## cadmium copper oxide (CdCu₂O₃) (Pmmn)
r2SCAN results
formation enthalpy: -0.9 eV atom⁻¹

## hafnium gallium carbide (Hf₂GaC) (P6₃/mmc)
MS0 results
formation enthalpy: -0.8 eV atom⁻¹

## alpha-Ti₃C₂Si
HSE06 results
formation enthalpy: -1.0 eV atom⁻¹

## gallium nitride (GaN)
RPA@r2SCAN results
formation enthalpy: -0.6 eV atom⁻¹
measured: formation enthalpy = -130 kJ/mol (a quantity whose measured values have been debated)